Computed values

Zr4Co7Ge6 (space group Im-3m), +1.5% uniaxial strain along [001] | GGA-PBE | volume per atom: 14.5 Å3/atom
orthorhombic PdAsSe (space group Immm), at 5 GPa | PBE+D3(BJ) | volume per atom: 17.1 Å3/atom; vs measured: PdAsSe (P213) at ambient pressure: volume = 18.87 Å³/atom (diffraction)
rutile TiO2 (space group P42/mnm), +3% uniaxial strain along [001] | GFN1-xTB (tight binding) | volume per atom: 9.4 Å3/atom; vs measured: unstrained TiO2 (P42/mnm): volume = 10.39 Å³/atom (diffraction)
orthorhombic FeCdO2 (space group Pmmm) | MACE-MPA-0 (machine-learned potential) (remark: doubtful) | volume per atom: 12.3 Å3/atom
rhombohedral SnFe6LiGe3 (space group R3m), -1.6% biaxial strain in the (0001) plane | SevenNet-l3i5 (machine-learned potential) | volume per atom: 13.5 Å3/atom
monoclinic RuO4 (space group C2/c), -1.6% uniaxial strain along [001] | rev-vdW-DF2 | volume per atom: 15.2 Å3/atom
tetragonal Al5CuW2 (space group P4/mmm) | PET-MAD-S 1.6 (machine-learned potential) | volume per atom: 14.5 Å3/atom
rhombohedral MoAsBr (space group R3m) | PET-MAD-S 1.6+D3(BJ) (machine-learned potential) | volume per atom: 20.5 Å3/atom
tetragonal Al6WTi (space group P4/mmm) | PET-OMAD-S (machine-learned potential) | volume per atom: 15.1 Å3/atom
monoclinic Ti7C2N5 (space group C2/m), C2/m order with 52% unlike pairs | GFN1-xTB (tight binding) | volume per atom: 9.4 Å3/atom
monoclinic ordered Sn0.25Ge0.5Si0.25O2 (space group P2/m) | MACE-MPA-0 (machine-learned potential) | volume per atom: 10.0 Å3/atom
HfMoSi4 (space group F222) | MACE-MPA-0 (machine-learned potential) | volume per atom: 14.9 Å3/atom
ZrSn3S6Te2 (space group Cm) | GGA-PBE | volume per atom: 27.5 Å3/atom
monoclinic Al3ScO6 (space group Cm), +3.6% biaxial strain in the (100) plane | GGA-PBEsol | volume per atom: 10.7 Å3/atom
rhombohedral AlB4N5 (space group R3m), +2% biaxial strain in the (10-10) plane | GFN1-xTB (tight binding) | volume per atom: 7.2 Å3/atom
InGa2AlP4 (space group Cm) | DFT-LDA | volume per atom: 21.0 Å3/atom
TaVMoO8 (space group Cm), -0.75% biaxial strain in the (010) plane | MACE-MPA-0 (machine-learned potential) | volume per atom: 13.8 Å3/atom
cubic Al4Ni3Co (space group Im-3m) | GGA-PBEsol | volume per atom: 11.6 Å3/atom
orthorhombic NbRuO4 (space group Cmmm) | r²SCAN | volume per atom: 11.3 Å3/atom
monoclinic ordered Zr1.5Ti0.5NbN3 (space group Pm), +3% uniaxial strain along [100] | PET-OMAD-S (machine-learned potential) | volume per atom: 11.1 Å3/atom
tetragonal ordered Ge0.5Si0.5O2 (space group I-4m2) | rigid-ion Morse (force field) | volume per atom: 9.6 Å3/atom
SnZnS2 (space group Pm), +2% uniaxial strain along [100] | r²SCAN+rVV10 | volume per atom: 25.8 Å3/atom
NbSi2C2Sn (space group P3m1) | GGA-PBEsol | volume per atom: 14.7 Å3/atom
WP (space group P63mc) | PW91 | volume per atom: 16.5 Å3/atom; vs measured: WP (Pnma): volume = 14.39 Å³/atom (diffraction)